Calculated properties

We ran r2SCAN meta-GGA on an interstitial He atom (He_i) in CaCu4P2 (P4_2/mnm) and found that its change in total magnetization of the cell upon insertion of one He atom is 0.00 μB.
We ran r2SCAN meta-GGA on BaGaN (Cmcm) and found that its density is 5.39 g/cm^3, its cohesive energy is 3.86 eV atom⁻¹ and its density of states at the Fermi energy is 0.233 per eV per atom.
We ran r2SCAN+rVV10 on In2Se3 (Cm) (spin polarisation off) and found that its atomic volume is 26 Å3/atom. Experimentally, In2Se3 (R-3m) has a volume of 27.85 Å³/atom (diffraction).
We ran r2SCAN+rVV10 on a (11-1)-oriented surface of NaSi (C2/c) and found that its surface energy σ is 0.4 J/m².
We ran r2SCAN meta-GGA on the (0001) surface of LiCa2Pd3 (R-3m) and found that its WF is 2.7 eV.
We ran r2SCAN+rVV10 on FeSn23Ge8Te32 (Cm) and found that its G-modulus is 22 GPa and its Young's modulus E is 56 GPa.
We ran r2SCAN meta-GGA on MgIrGe (Pnma) and found that its G-modulus is 50 GPa and its Young's modulus E is 134 GPa.
We ran HSE06 hybrid DFT on Al2SbP (P-4m2) and found that its calculated smallest valence-to-conduction band separation at the same k-point is 1.24 eV.